DFT results

Calculations on a gold-for-indium substitution (AuIn) in TlSe-type In0.5Ga0.5Te (25% Au) with GGA-PBEsol yield a computed gap between the highest occupied and lowest unoccupied levels of 0.000 eV.
With r²SCAN, we obtain for a neutral Al vacancy (site 2 of 2) in Sc12GaAl3 (P4/mmm) (32-atom cell, from the pure elements) an E_form of 3.7 eV.
Calculations on the (11-20) facet of trigonal YInSn (P3m1, #156) (4.6 Å film) with GGA-PBEsol yield a near-Fermi-level density of states (DOS, window half-width ≈ 0.2 eV) of 0.771 states/eV per atom.
With r²SCAN+SOC, we obtain for tetragonal ScHfP2 (I4_1/amd, #141) an E_f of -1.6 eV atom⁻¹.
With PBEsol+DMFT, we obtain for a two-dimensional structure of tetragonal MnCoSe2 (P-4m2, #115) (2 layers) a largest local d moment surviving at long times in the paramagnet of 2.748 μB and a maximum short-time (τ = 0) d-shell moment of 3.213 μB.
With LDA, we obtain for orthorhombic ordered Zn0.125Cd0.875S0.25Se0.5Te0.25 (Imm2, #44) (remark: doubtful: it includes the strain energy of another functional's geometry) a ΔH_mix relative to Cd4SSe2Te (Amm2) and Zn4SSe2Te (Amm2) of 21.37 meV/atom.
Calculations on a platinum-for-copper substitution (PtCu) in tetragonal CuPS3 (P4_2/mnm, #136) (12.5% Pt) with r²SCAN yield a unit-cell edge length a of 5.329 Å, a c-axis length of 14.93 Å, an average nearest-neighbor distance at the 4-coordinate dopant site of 2.359 Å and a relative change in mean atomic volume of 0.587 %.
With mBEEF, we obtain for the (010) facet of orthorhombic YAlN2 (Pna2_1, #33) (10.5 Å film) (remark: doubtful: it includes the strain energy of another functional's geometry) an E_surf of 1.5 J m⁻².
Calculations on a scandium-for-vanadium substitution (Sc_V) in alpha-vanadium pentoxide (Pmmn, #59) (1 in 8) with GGA-PBEsol (remark: doubtful: it relaxed to a cell whose proportions differ from the given one's by over 8%) yield a total spin magnetic moment of the cell of 1.875 μB and a maximum local spin moment of 1.137 μB.
With SOGGA, we obtain for rhombohedral W3Te4 (R-3, #148) (remark: doubtful: it includes the strain energy of another functional's geometry) an E_f of 0.0 eV atom⁻¹.
Calculations on a neutral interstitial carbon atom (C_i) in tetragonal Ru4Al3B2 (P4/mmm, #123) (36-atom cell) with HISS yield a near-Fermi-level density of states (DOS, window half-width ≈ 0.4 eV) of 0.123 states/eV per atom.
With LDA, we obtain for the (100) facet of tetragonal SrPdP (I4_1md, #109) (8.4 Å film) a near-Fermi-level density of states (DOS, window half-width ≈ 0.2 eV) of 0.625 states/eV per atom.
Calculations on 2H-copper aluminum oxide with r²SCAN yield a cell volume per atom of 10 Å³ per atom. When it is measured, the volume is 9.99 Å³/atom (diffraction).
Calculations on Pb substituting for Ca in CaCu3Se3 (R-3) (1 in 4) with r²SCAN yield a unit-cell edge length a of 6.918 Å, a c-axis length of 20.85 Å, an average nearest-neighbor distance at the 6-coordinate dopant site of 3.022 Å and a relative change in mean atomic volume of 1.635 %.
With PBEsol+U, we obtain for a phosphorus-for-oxygen substitution (PO) (3-fold site) in fergusonite gadolinium niobate (1 in 16) a maximum local spin moment of 6.885 μB.
With r²SCAN, we obtain for a (010) surface slab of Cd2HgTe3 (about 14 Å thick ({110} on the underlying cubic axes), with S for the outermost Te) an ionization potential (IP) of 5.4 eV.
With GGA-PBEsol, we obtain for the (010) facet of monoclinic Ni7Al3 (C2/m, #12) (5.4 Å film) an E_surf of 2.4 J m⁻².
With r²SCAN, we obtain for the (110) facet of cubic HfIr2Zn (Fm-3m, #225) (8.8 Å film) a mean nearest-neighbour distance of 2.652 Å, a film thickness (nucleus to nucleus) of 7.240 Å and a shortest interatomic distance d_min of 2.615 Å.
With PET-MAD-S 1.6 (machine-learned potential), we obtain for Y4P3Sb (Cmmm) an elastic-constant Debye temperature T_D of 377.8 K.
With optB88-vdW, we obtain for monoclinic NaAlSe2 (C2/m, #12) a computed band gap of 2.4 eV.
With rMS-RPBEl, we obtain for the (100) surface of CoPdNi2 (I-4m2) (8.9 Å film) a near-Fermi-level density of states (DOS, window half-width ≈ 0.2 eV) of 0.925 states/eV per atom, a spin polarization ratio near the Fermi energy of -74.69 % and a maximum local spin moment of 2.106 μB.
With HSE, we obtain for the (100) facet of eta-uranium trioxide (10.4 Å film) an ionization potential (IP) of 7.9 eV.
Calculations on M-yttrium tantalate with HSE yield a computed widest gap in the density of states around E_F of 5.737 eV and a computed gap between the highest occupied and lowest unoccupied levels of 5.737 eV. In experiments on YTaO4 (C2/c), the optical gap is 5.0 eV (single crystal, absorption edge from Tauc plots of polarized transmittance).
With r²SCAN, we obtain for the (101) surface of Ba3Lu2O6 (I4/mmm) (4.2 Å film) an ionization potential (IP) of 4.2 eV.